{"formula": "TiW2 (100)", "sg": "Fmmm", "case": "7.9 Å thick", "xc": "r²SCAN+rVV10", "calculated E_gap [eV]": 0.0}
{"formula": "ZrSn2S6", "sg": "C2/m", "xc": "PBE+D3(BJ)", "calculated E_gap [eV]": 0.5}
{"formula": "TlYS2", "sg": "R-3m", "xc": "GLLB-SC", "calculated E_gap [eV]": 2.8}
{"formula": "Ni3In2Sb2 (001)", "sg": "C2/m", "case": "5.1 Å thick", "xc": "DFT-PBE", "calculated E_gap [eV]": 0.0}
{"formula": "ZrSnSe4", "sg": "C2/m", "case": "freestanding sheet, 1 layer thick", "xc": "PBE+D3(BJ)", "calculated E_gap [eV]": 0.0}
{"formula": "InGa2P2As", "case": "slab cut parallel to the (100) plane, film thickness ~8 Å, plane indexed on the ordered lattice, N replacing the outermost As atoms", "xc": "HSE06@PBE", "calculated E_gap [eV]": 1.6}
{"formula": "CuAl4 (001)", "sg": "Immm", "case": "7.0 Å thick", "xc": "DFT-PBEsol", "calculated E_gap [eV]": 0.0}
{"formula": "WZ indium arsenide (11-20)", "case": "6.4 Å thick", "xc": "HSEsol", "remark": "doubtful: the step to a band edge, which was taken from another method's bands, may not hold here", "calculated E_gap [eV]": 1.6, "observed": "InAs (wurtzite, P63mc): band gap 0.48 eV (nanostructure, 10 K, polarized photocurrent spectroscopy)"}